Computed values

| Compound | Space group | System | Functional | Remark | Result | lab value |
|---|---|---|---|---|---|---|
| Si3C2Ge | Pmn21 | (100) surface, 9.3 Å film | r2SCAN meta-GGA | - | conduction band minimum below the vacuum level 4.7 eV | - |
| CPRu$_{2}$Y | C2/c, monoclinic | - | HSE12s | - | average DOS within approximately ±0.4 eV of the Fermi level 0.272 states/eV per atom | - |
| orthorhombic perovskite copper(II) selenite | - | Te incorporated on the Se sublattice (Te$_\text{Se}$), x_Te = 12.5% | HSE06 hybrid DFT | - | computed energy separation between the highest filled and lowest empty states 2.961 eV; total magnetization of the cell 8 μ_B; maximum site-projected spin moment 0.749 μ_B | - |
| Al$_{2}$BaPt$_{2}$(100) surface | P4/nmm, tetragonal | film 8.9 angstroms in thickness | DFT (PBEsol) | - | WF 3.4 eV | - |
| AsSc$_{4}$Te$_{3}$(100) surface | I4/mmm, tetragonal | film 5.7 angstroms in thickness | DFT-LDA | doubtful: it includes the strain energy of another functional's geometry | E$_{surf}$ 0.6 J m⁻² | - |
| Y3Ni2AuIn3 | P-62m | (10-10) surface, 19.5 Å film | HSE06 hybrid DFT | - | computed bandgap energy 0.0 eV | - |
| Pb$_{7}$S$_{3}$Se$_{4}$ | C2/m, monoclinic | - | HSE06 hybrid DFT | - | computed energy separation between the highest filled and lowest empty states 0.794 eV | - |
| InIr$_{2}$W | P4/mmm, tetragonal | - | DFT-LDA | - | computed bandgap energy 0.0 eV | - |
| NbSeBr3 | P2/c | neutral Nb vacancy, 40-atom cell | rVV10 | - | total magnetization of the cell 1 μ_B; maximum site-projected spin moment 0.315 μ_B | - |
| BiBr$_{2}$CdCl$_{4}$Rb | C2, monoclinic | - | HSE06 hybrid DFT | - | enthalpy of mixing ΔH$_{mix}$ from the P312 end members RbCdBiBr$_{6}$ and RbCdBiCl$_{6}$ 0.055 meV/atom | - |
| F$_{3}$MoNa$_{3}$O$_{3}$ | R3, rhombohedral | - | CHGNet 0.3.0 (machine-learned potential) | - | single-crystal elastic constant C44 17.23 GPa; ν$_{VRH}$ 0.312; longitudinal wave speed c$_{L}$ in a polycrystal 4.294 km/s; v$_{t}$ (polycrystal) 2.245 km/s; θ$_{D}$ from elastic constants 310.5 K | - |
| Hf$_{2}$S$_{10}$SnTi$_{2}$ | - | As incorporated on the S sublattice (As$_\text{S}$) (next to 1 Sn and 2 Ti) in a sheet, 1 out of 30 | r2SCAN meta-GGA | doubtful | WF 6.3 eV | - |
| Ag$_{5}$CaLa$_{4}$(110) surface | P4/mmm, tetragonal | film 7.8 angstroms in thickness | HSE06 hybrid DFT | - | average DOS within approximately ±0.2 eV of the Fermi level 0.740 states/eV per atom | - |
| beta-MoGe2 | I4/mmm | (100) surface, 8.2 Å film | r2SCAN+SOC | - | average DOS within approximately ±0.2 eV of the Fermi level 0.595 states/eV per atom | - |
| CuGe$_{2}$Sr$_{2}$ | - | (010)-oriented slab, thickness ≈ 9 Å, indices referred to the ordered cell, La substituted for the outermost Sr | DFT (PBEsol) | - | mean nearest-neighbour distance 2.662 Å; thickness t measured between outermost atomic centres 6.751 Å; distance from a substituent to the closest unsubstituted atom of the slab 2.985 Å | - |
| C$_{3}$FeSc$_{3}$ | Cmcm, orthorhombic | Pt incorporated on the Fe sublattice (Pt$_\text{Fe}$), 1 out of 4 | DFT (PBEsol) | - | substitutional energy 0.3 eV | - |
| orthorhombic perovskite yttrium indate(100) surface | - | film 11.6 angstroms in thickness | HSE06 hybrid DFT | - | computed bandgap energy 3.4 eV | bulk YInO3 (P63cm): band gap 3.8 eV (powder, diffuse reflectance edge) |
| SrMgAg2In2 | P-3m1 | (10-10) surface, 12.3 Å film | DFT (PBEsol) | - | WF 4.2 eV | - |
| CsH2AsO4 | Fdd2 | Cl substituting for O (site 1 of 2), 1 in 16 | DFT-LDA | - | total magnetization of the cell 1 μ_B; maximum site-projected spin moment 0.208 μ_B | - |
| AlAu$_{3}$Y$_{4}$ | Pmm2, orthorhombic | Cd incorporated on the Au sublattice (Cd$_\text{Au}$) (site 1 of 3), 1 out of 12 | r2SCAN+SOC | - | average DOS within approximately ±0.4 eV of the Fermi level 0.747 states/eV per atom | - |
| MAX-phase CGaMo$_{2}$(10-10) surface | - | film 5.3 angstroms in thickness | DFT (PBEsol) | - | WF 4.6 eV | - |
| Co$_{2}$GaSc$_{3}$ | P4/mmm, tetragonal | Ni incorporated on the Co sublattice (Ni$_\text{Co}$), 1 out of 8 | DFT (PBEsol) | - | average DOS within approximately ±0.4 eV of the Fermi level 0.590 states/eV per atom; spin polarisation in the vicinity of the Fermi level 6.16 %; total magnetization of the cell 2.176 μ_B; maximum site-projected spin moment 0.606 μ_B | - |
| Al2S2Se | C2/m | sheet, 1 layer | DFT-LDA | - | reciprocal of the direction-averaged inverse hole effective mass 0.404 m₀ | - |
| Mg$_{2}$SrZn$_{9}$ | C2/m, monoclinic | - | GAM | - | average DOS within approximately ±0.4 eV of the Fermi level 0.291 states/eV per atom | - |